DFT results

When Nb3MoGa2C2 in P3m1 is calculated with r2SCAN, the average volume per atom is 14.1 Å³ per atom.
When TlNa2K3Br6 in #12 is calculated with r2SCAN+rVV10, the average volume per atom is 32.1 Å³ per atom.
When Ni7Cr3 in #12 is calculated with r2SCAN, the average volume per atom is 11.1 Å³ per atom.
We ran r2SCAN+rVV10 on SnHgTl2Cl4 in #12 and found that its average volume per atom is 29.0 Å³ per atom.
When KFe(SO5)(SO4) in P21/m is calculated with r2SCAN+U, the average volume per atom is 14.1 Å³ per atom.
When TlSH in Cmcm is calculated with r2SCAN, the average volume per atom is 22.3 Å³ per atom.
When Zn6Gd2Ge3 in #189 is calculated with r2SCAN, the average volume per atom is 18.0 Å³ per atom. When it is measured, the volume is 18.29 Å³/atom (diffraction).
When Pd9Fe2Mn in #123 is calculated with r2SCAN, the average volume per atom is 14.5 Å³ per atom.
When Pd4ScY3 in #47 is calculated with r2SCAN, the average volume per atom is 20.6 Å³ per atom.
When Ga3ZnAg3 in #176 is calculated with r2SCAN, the average volume per atom is 16.7 Å³ per atom.
When Cu2Pt5Ge in #55 is calculated with r2SCAN, the average volume per atom is 14.3 Å³ per atom.
We ran r2SCAN+U on AgPbPuCl6 in P42nm and found that its average volume per atom is 30.2 Å³ per atom.
When In2Ba2As2P in #12 is calculated with r2SCAN+rVV10, the average volume per atom is 30.6 Å³ per atom.
When MnLi4H6 in #229 is calculated with r2SCAN, the average volume per atom is 9.1 Å³ per atom.
We ran r2SCAN on Zr3Te in #123 and found that its average volume per atom is 22.5 Å³ per atom.
When Al8TiHf3 in #160 is calculated with r2SCAN, the average volume per atom is 16.8 Å³ per atom.